Simulation summary

When CoNi3Al8 (P4/mmm) is calculated with r²SCAN, the average DOS within approximately ±0.4 eV of the Fermi level is 0.470 states/eV per atom.
When barium manganese arsenide (I4/mmm) (no spin) is calculated with AM05, the average DOS within approximately ±0.4 eV of the Fermi level is 1.339 states/eV per atom.
We ran GGA-PBEsol on Hf₄Ti₃N₇ (C2/m) (-1% uniaxial strain along [010]) and found that its average DOS within approximately ±0.4 eV of the Fermi level is 0.361 states/eV per atom, its ΔE vs. the undeformed cell is 1.411 meV per atom and its uniaxial stress (+ tensile, − compressive) is -4.332 GPa.
When Ca3Ga8 (Immm) (+2% biaxial strain in the (001) plane, other dimensions held) is calculated with GGA-PBEsol, the average DOS within approximately ±0.4 eV of the Fermi level is 0.362 states/eV per atom, the ΔE vs. the undeformed cell is 6.464 meV per atom and the mean biaxial stress (tension positive) is 2.229 GPa.
When TiNiSi4 (P2/c) (at 5 GPa) is calculated with GGA-PBE, the average DOS within approximately ±0.4 eV of the Fermi level is 0.343 states/eV per atom.
We ran LDA on PbSiCSn (P3m1) and found that its average DOS within approximately ±0.4 eV of the Fermi level is 0.342 states/eV per atom.
When B2NAs (Pm) is calculated with r2SCAN+D3(BJ), the average DOS within approximately ±0.4 eV of the Fermi level is 0.113 states/eV per atom.
We ran WC on WFe (Cmmm) (-1.2% biaxial strain in the (001) plane) and found that its average DOS within approximately ±0.4 eV of the Fermi level is 0.806 states/eV per atom and its highest spin moment of any atom is 1.889 Bohr magnetons.
When C14 ScFe₂ (spins ferromagnetic) is calculated with LDA, the average DOS within approximately ±0.4 eV of the Fermi level is 1.013 states/eV per atom, the spin polarisation of the electronic states near the Fermi level is 0.84 % and the highest spin moment of any atom is 1.356 Bohr magnetons.
We ran LAK on ordered Hf₀.₅Zr₀.₅SiSe₄ (Pmm2) (at 7.5 GPa) and found that its average DOS within approximately ±0.4 eV of the Fermi level is 0.188 states/eV per atom.
When WAl₁₂ (Im3̄) is calculated with GGA-PBEsol, the average DOS within approximately ±0.4 eV of the Fermi level is 0.325 states/eV per atom.
When ordered TiS₀.₅Se₀.₅Te (P3m1) is calculated with GGA-PBE, the average DOS within approximately ±0.4 eV of the Fermi level is 0.448 states/eV per atom.
When Si₆C₅Ge (Cm) (-0.8% uniaxial strain along [001]) is calculated with LDA, the average DOS within approximately ±0.4 eV of the Fermi level is 0.081 states/eV per atom.
When SbB₅P₆ (Amm2) is calculated with r2SCAN+rVV10, the average DOS within approximately ±0.4 eV of the Fermi level is 0.265 states/eV per atom.
When CoNi₄Si₁₀ (I4/m) (+3% shear strain between [001] and [100]) is calculated with rSCAN, the average DOS within approximately ±0.4 eV of the Fermi level is 0.205 states/eV per atom.
When orthorhombic MnCoSi (Pnma) (+3% shear strain between [010] and [100]) is calculated with GGA-PBE, the average DOS within approximately ±0.4 eV of the Fermi level is 0.652 states/eV per atom, the spin polarisation of the electronic states near the Fermi level is -24.73 %, the highest spin moment of any atom is 2.927 Bohr magnetons, the ΔE vs. the undeformed cell is 3.735 meV per atom and the shear stress component is 3.320 GPa. Experiment gives unstrained MnCoSi (Pnma) an ordered moment of 2.6 μB (for Mn, at 4.2 K, by neutron diffraction).
We ran GGA-PBE on Hf₂TiN₃ (C2/m) (+1.2% uniaxial strain along [001]) and found that its average DOS within approximately ±0.4 eV of the Fermi level is 0.368 states/eV per atom, its ΔE vs. the undeformed cell is 1.762 meV per atom and its uniaxial stress (+ tensile, − compressive) is 4.266 GPa.
We ran r²SCAN on ordered W₀.₇₅Mo₀.₂₅Ge₀.₂₅Si₁.₇₅ (Pm) (-3% biaxial strain in the (010) plane) and found that its average DOS within approximately ±0.4 eV of the Fermi level is 0.097 states/eV per atom, its ΔE vs. the undeformed cell is 50.77 meV per atom and its mean biaxial stress (tension positive) is -21.09 GPa.
We ran PW91 on Hf3NbO8 (P-4m2) (at 6 GPa) (remark: doubtful) and found that its average DOS within approximately ±0.4 eV of the Fermi level is 0.261 states/eV per atom.
When CoPtSi4 (R-3m) is calculated with r²SCAN, the average DOS within approximately ±0.4 eV of the Fermi level is 0.209 states/eV per atom.
When HfTi7Si7Ge (Pm) (+4.5% biaxial strain in the (001) plane) is calculated with GGA-PBE, the average DOS within approximately ±0.4 eV of the Fermi level is 0.471 states/eV per atom.
We ran r²SCAN on ordered Sn₀.₂₅Si₁.₂₅Ge₀.₅C (Cm) (+1.5% biaxial strain in the (010) plane) and found that its average DOS within approximately ±0.4 eV of the Fermi level is 0.093 states/eV per atom, its ΔE vs. the undeformed cell is 6.488 meV per atom and its mean biaxial stress (tension positive) is 4.624 GPa.
When ordered TiMoS₁.₅Se₂.₅ (P3m1) is calculated with LDA, the average DOS within approximately ±0.4 eV of the Fermi level is 0.288 states/eV per atom.
When Hf₃Pb₃C₄Ge₂ (P3m1) is calculated with LDA, the average DOS within approximately ±0.4 eV of the Fermi level is 0.375 states/eV per atom.
We ran LDA on Co₃Ni₃Sn₄S₄ (Cm) (+1.6% biaxial strain in the (001) plane, other dimensions held) and found that its average DOS within approximately ±0.4 eV of the Fermi level is 0.667 states/eV per atom.
When Mg₁₄VGa (Amm2) is calculated with PBE+D3(BJ)-ATM, the average DOS within approximately ±0.4 eV of the Fermi level is 0.496 states/eV per atom, the spin polarisation of the electronic states near the Fermi level is 8.53 % and the highest spin moment of any atom is 2.542 Bohr magnetons.
We ran r2SCAN+rVV10 on La2NiAl8 (P4/mmm) and found that its average DOS within approximately ±0.4 eV of the Fermi level is 0.354 states/eV per atom.
When TaMn₆Al₃As₃ (P6̄m2) is calculated with LDA, the average DOS within approximately ±0.4 eV of the Fermi level is 0.819 states/eV per atom, the spin polarisation of the electronic states near the Fermi level is 14.29 % and the highest spin moment of any atom is 1.719 Bohr magnetons.
We ran r2SCAN+D3(BJ) on TaMo₃S₇Te (Cm) (-1% biaxial strain in the (100) plane) (remark: doubtful) and found that its average DOS within approximately ±0.4 eV of the Fermi level is 0.245 states/eV per atom.
We ran LDA on Cu₄In₇Sn (P4̄3m) and found that its average DOS within approximately ±0.4 eV of the Fermi level is 0.300 states/eV per atom.
We ran LDA on Ge₃Ga₂Se₆ (R3m) and found that its average DOS within approximately ±0.4 eV of the Fermi level is 0.231 states/eV per atom.
We ran GGA-PBE on RhCo₃Ni₄Al₈ (P4/mmm) (+1.5% shear strain between [110] and [001]) and found that its average DOS within approximately ±0.4 eV of the Fermi level is 0.506 states/eV per atom.